{"formula": "rhombohedral B4C", "xc": "r²SCAN+D4", "cell volume per atom [Å³/atom]": 7.3}
{"formula": "alpha-BiNbO4", "expt.": "volume = 13.83 Å³/atom (diffraction)", "xc": "r2SCAN meta-GGA", "cell volume per atom [Å³/atom]": 14.0}
{"formula": "Si", "expt.": "volume = 20.02 Å³/atom (300 K, diffraction)", "xc": "revTPSS", "cell volume per atom [Å³/atom]": 20.1}
{"formula": "M'-type YTaO4", "expt.": "volume = 12.25 Å³/atom (diffraction)", "xc": "revPBE", "cell volume per atom [Å³/atom]": 12.9}